Simulation summary

Compound; Symmetry; Case; Theory; Remark; Result; measured
Sr2YIrO6; P2_1/c; (11-1) face; DFT (r2SCAN); -; surface energy 1.24 J/m²; -
LiNd6O4(BO3)3F2; C2/c; -; hybrid DFT (HSE06); 4f levels left out; calculated band gap 5.99 eV; -
AgCuZnSnSe4; I-4; temperature: 300, mass of: Ag, mass: 63.5; Boltzmann equation in r2SCAN+rVV10, with Ag's mass set to 63.5; -; "share of the lattice thermal conductivity that is tunnelling between modes at 300 K by the Boltzmann equation in r2SCAN, with one element's mass changed 5.47 %; share of the heat-carrying phonons' scattering that is by four-phonon collisions at 300 K by the Boltzmann equation in r2SCAN, with one element's mass changed 28.4 %; free path beyond which half of the heat is carried at 300 K by the Boltzmann equation in r2SCAN, with one element's mass changed 83.3 nm; lattice thermal conductivity along a at 300 K by the Boltzmann equation in r2SCAN, with one element's mass changed 2.37 W/(m K); lattice thermal conductivity along b at 300 K by the Boltzmann equation in r2SCAN, with one element's mass changed 2.37 W/(m K); lattice thermal conductivity along c at 300 K by the Boltzmann equation in r2SCAN, with one element's mass changed 2.31 W/(m K)"; -
MgCN2; R-3m; -; hybrid DFT (HSE06); -; calculated band gap 5.15 eV; -
Y2Ge2O7; P21/c; -; DFT (r2SCAN); -; "shear modulus 54 GPa; Young's modulus 141 GPa"; -
Au4Cd9; I4/mmm; -; DFT (r2SCAN); -; bulk modulus 77 GPa; -
B2 YIr; -; -; DFT (r2SCAN); -; "reflectance at 58.4 nm by TDDFT 3.5 %; reflectance at 30.4 nm by TDDFT 2.71 %; depth of absorption at 58.4 nm by TDDFT 12.3 nm; depth of absorption at 30.4 nm by TDDFT 15.5 nm"; -
AgAsO4; C2/c; -; Boltzmann equation in r2SCAN+U; -; "share of the lattice thermal conductivity that is tunnelling between modes at 300 K by the Boltzmann equation in r2SCAN+U 2.90 %; ratio of the best direction's lattice thermal conductivity to the worst's at 300 K by the Boltzmann equation in r2SCAN+U 3.11; lattice thermal conductivity in its worst direction at 300 K by the Boltzmann equation in r2SCAN+U 4.40 W/(m K); mean width of the phonons, as a share of their frequency, in r2SCAN+U at 300 K 1.4 %; mean lattice thermal conductivity in r2SCAN+U at 300 K 9.27 W/(m K)"; -
ordered Ba0.8Sr0.2O; I4/m; -; Boltzmann equation in r2SCAN; -; mean width of the phonons, as a share of their frequency, in r2SCAN at 300 K 11.7 %; -
CuAu-ordered Ga2SbAs; P-4m2; gap: HSE06, wavelength: 589, thickness: 500; DFT (r2SCAN); -; calculated Kane energy of the transition across the least direct gap 7.02 eV; -
Ho4GaS3; Pm-3m; -; DFT (PBEsol); -; bulk modulus 94 GPa; -
ZrNb2Al4; I4/mmm; -; DFT (r2SCAN); -; volume 17.5 Å³ per atom; -
Ga4V2O9; C2/m; temperature: 300; r2SCAN+U; without scattering by spins; "lattice thermal conductivity in its best direction at 300 K by the Boltzmann equation in r2SCAN+U 18.71 W/(m K); mean lattice thermal conductivity with one isotope of each element at 300 K by the Boltzmann equation in r2SCAN+U 14.57 W/(m K); lattice thermal conductivity along a at 300 K by the Boltzmann equation in r2SCAN+U 11.98 W/(m K); lattice thermal conductivity along b at 300 K by the Boltzmann equation in r2SCAN+U 18.71 W/(m K); lattice thermal conductivity along c at 300 K by the Boltzmann equation in r2SCAN+U 12.71 W/(m K)"; -
SrMg14ZnO16; I4/mmm; -; hybrid DFT (HSE06); -; "calculated band gap with spin-orbit coupling 5.33 eV; density 3.94 g/cm³; energy above competing phases 84 meV/atom"; -
Zn2BeO3; Imm2; -; HSE06 with spin-orbit coupling where it matters, over all directions; -; electron effective mass 0.34 electron masses; -
Sc8N5; R-3m; spin-orbit: if heavy; phonons alone in r2SCAN, at 300 K; -; "phonon-limited resistivity at 300 K 25.70 μΩ cm; mean free path of electrons at 300 K in r2SCAN, with any correction for spin-orbit coupling 6.2 nm"; -
BaAuO2; C2/m; -; DFT (r2SCAN); -; volume 18.1 Å³ per atom; -
BaAg2Te2; Pnma; -; HSE06+D3; -; "calculated least direct gap 1.57 eV; density 7.14 g/cm³; energy above competing phases -21 meV/atom"; -
ordered Hf0.75Ti0.25N; R-3m; -; DFT (PBEsol); -; bulk modulus 282 GPa; -
MnPdO4; Cmmm; -; DFT (r2SCAN); -; volume 9.9 Å³ per atom; -
zinc-blende GeSi; F-43m; -; harmonic phonons in HSE06 (as a correction to r2SCAN's); -; "mean phonon frequency by HSE06 267 cm⁻¹; zero-point energy by HSE06 49.7 meV per atom; lowest phonon among the waves that double the cell (negative if imaginary) by HSE06 84 cm⁻¹; top of the phonon spectrum by HSE06 422 cm⁻¹; root-mean-square displacement of Ge along one axis at 0 K by HSE06 0.0397 Å; mean force constant of Ge by HSE06 207 N/m"; -
MnNiAl2; P4/mmm; -; DFT (r2SCAN); -; magnetic moment 0.71 μB per atom; Ni0.5Mn0.5Al (alloy, Pm-3m): saturation moment per atom = 0.385 μB (4 K, vibrating sample magnetometry)
Mn3Cu13; Im-3m; double counting: fixed, bands: r2scan, kelvin: 600; r2SCAN+DMFT at 600 K with a fixed double counting, paramagnetic, with an assumed rate for phonons; -; "resistivity at 600 K by DMFT 77 μΩ cm; paramagnet's Seebeck coefficient at 600 K by DMFT 41 μV/K"; -
Sr3Ag4Ga4; Immm; (100) face; DFT (r2SCAN); -; surface energy 0.66 J/m²; -
ErFe6Ge6; P6/mmm; -; DFT (r2SCAN); 4f moments left out; "largest atomic moment 2.55 μB; magnetisation 0.00 T; size of the spin polarisation at Fermi level 0.00 %; lead of parallel spins over the best other order -21 meV per magnetic atom"; -
Zr2Ga3; Fdd2; -; DFT (r2SCAN); -; "spin polarisation of the current, negative for the minority spin 0.00 %; lowest plasma frequency of any direction 2.58 eV; highest plasma frequency of any direction 4.09 eV; resistivity times mean free path 19.7 10⁻¹⁶ Ω m²; resistivity times mean free path, along the best axis 13.7 10⁻¹⁶ Ω m²; resistivity times mean free path, along the worst axis 27.6 10⁻¹⁶ Ω m²"; -
Al9CrO12(BO3)2; P1; -; r2SCAN+U; -; calculated least direct gap 3.98 eV; -
Zr3SnO8; P-43m; -; Boltzmann equation in r2SCAN; -; "share of the lattice thermal conductivity that is tunnelling between modes at 300 K by the Boltzmann equation in r2SCAN 16.39 %; ratio of the best direction's lattice thermal conductivity to the worst's at 300 K by the Boltzmann equation in r2SCAN 1.00; lattice thermal conductivity in its worst direction at 300 K by the Boltzmann equation in r2SCAN 4.08 W/(m K); mean width of the phonons, as a share of their frequency, at 300 K by the Boltzmann equation in r2SCAN 3.55 %; mean lattice thermal conductivity at 300 K by the Boltzmann equation in r2SCAN 4.08 W/(m K); mean lattice thermal conductivity in r2SCAN at 300 K in grains of 20 nm 2.97 W/(m K)"; -
B3 MgS; -; -; hybrid DFT (HSE06); -; calculated least direct gap 4.53 eV; -
InSb(P2O7)2; Pna2_1; -; DFT (r2SCAN); -; calculated band gap 4.15 eV; -
ZnIn2SnO6; R3; -; DFT (r2SCAN); -; electronic permittivity by r2SCAN 4.35; -
Ho2Fe17C3; R-3m; -; r2SCAN+DMFT at 600 K with a fixed double counting, paramagnetic, with an assumed rate for phonons; -; "resistivity at 600 K by DMFT 103 μΩ cm; Seebeck coefficient at 600 K by DMFT -1.9 μV/K"; -